| Formula | Space group | System | Theory | Remark | Cell volume per atom [Å³ per atom] | lab value |
|---|---|---|---|---|---|---|
| Al3 In1 Nb12 | Pmmm, No. 47 | [010] axis strained uniaxially by +0.75% | r2SCAN | - | 17.8 | - |
| Zr2CoNiSi2 | C2/m | -1.5% uniaxial strain along [100] | r2SCAN | - | 14.6 | - |
| Cs2 H4 In1 K1 | Cm, No. 8 | - | PBEsol | - | 25.2 | - |
| C1 O2 | Pnma, No. 62 | Pna2_1 starting structure | rVV10 | doubtful: two programs disagree under rVV10 | 14.0 | C1 O2 (Pa-3): volume = 14.82 Å³/atom (150 K, diffraction) |
| N2 Sr1 Zr1 | I-42d, No. 122 | under 3 GPa | PBEsol | - | 16.6 | - |
| Mn1 O3 Sc1 | P2<sub>1</sub>/c, No. 14 | - | r2SCAN | not the ground state | 10.4 | - |
| Ag1 Cs1 O1 | I4/mmm, No. 139 | - | HSE06 | - | 27.8 | volume = 26.96 Å³/atom (diffraction) |
| Ag1 Au4 | I4/m, No. 87 | - | SOGGA | - | 16.6 | - |
| Cu2 Ge1 S4 Sr1 | I-42m, No. 121 | - | rSCAN | - | 20.4 | Cu2 Ge1 S4 Sr1 (P32): volume = 20.81 Å³/atom (diffraction) |
| Al1 O4 Ru1 | P2<sub>1</sub>/c, No. 14 | - | r2SCAN | - | 9.9 | - |
| Nb2PtCo3 | R-3m | -1% uniaxial strain along [1-100] | r2SCAN | - | 13.4 | - |
| Nb1 Se8 Ta1 | P422, No. 89 | - | PBEsol | - | 22.0 | - |